Calculated properties

HSE run on cesium yttrium molybdenum oxide CsYMo2O8 [P-3m1] finished: calculated VBM–CBM gap = 5.70 eV
r²SCAN run on WSbO5F [Ima2] finished: atomic volume = 17.2 A^3/atom
r²SCAN linear response, Monte Carlo run on strontium iron oxide Sr3Fe2O5 [Immm] finished: T_N (linear response) = 238 K
r²SCAN run on nickel chromium fluoride NiCrF6 [R-3] finished: calculated direct band gap = 0.50 eV
r²SCAN+rVV10 run on thallium bismuth cadmium telluride TlBiCdTe3 [P63mc] finished: atomic volume = 35.0 A^3/atom
r²SCAN run on ZrCoNiGa intermetallic [F-43m] finished: maximum local magnetic moment = 1.49 Bohr magnetons, magnetization = 0.41 T, absolute spin polarisation at the Fermi level = 86 %, FM stabilisation energy against the most favourable competing order = 25.6 meV per magnetic atom
r²SCAN run on lanthanum iron phosphide LaFe4P12 [Im-3] finished: atomic volume = 14.0 A^3/atom [experiment: volume 14.13 Å³/atom (diffraction)]
r²SCAN+U run on cobalt aluminum chromium oxide CoAlCr2O6 [R3] finished: net magnetization = 0.60 μ_B/atom
r²SCAN run on Rb5Sc3Mo2S10 [C2/m] finished: atomic volume = 23.7 A^3/atom
HSE06+D3 run on SnF2 [Fdd2] finished: net magnetization = 0.00 μ_B/atom
r²SCAN+U run on sodium calcium vanadium oxide Na2CaV2O6 [I4/mmm] finished: maximum local magnetic moment = 0.70 Bohr magnetons, magnetization = 0.00 T, FM stabilisation energy against the most favourable competing order = -38 meV per magnetic atom
r²SCAN+rVV10 run on potassium cobalt oxide K2Co2O5 [C2/m] finished: calculated density = 3.20 g/cm^3, formation energy with respect to competing phases = 98 meV/atom, E_coh per atom = 4.26 eV atom⁻¹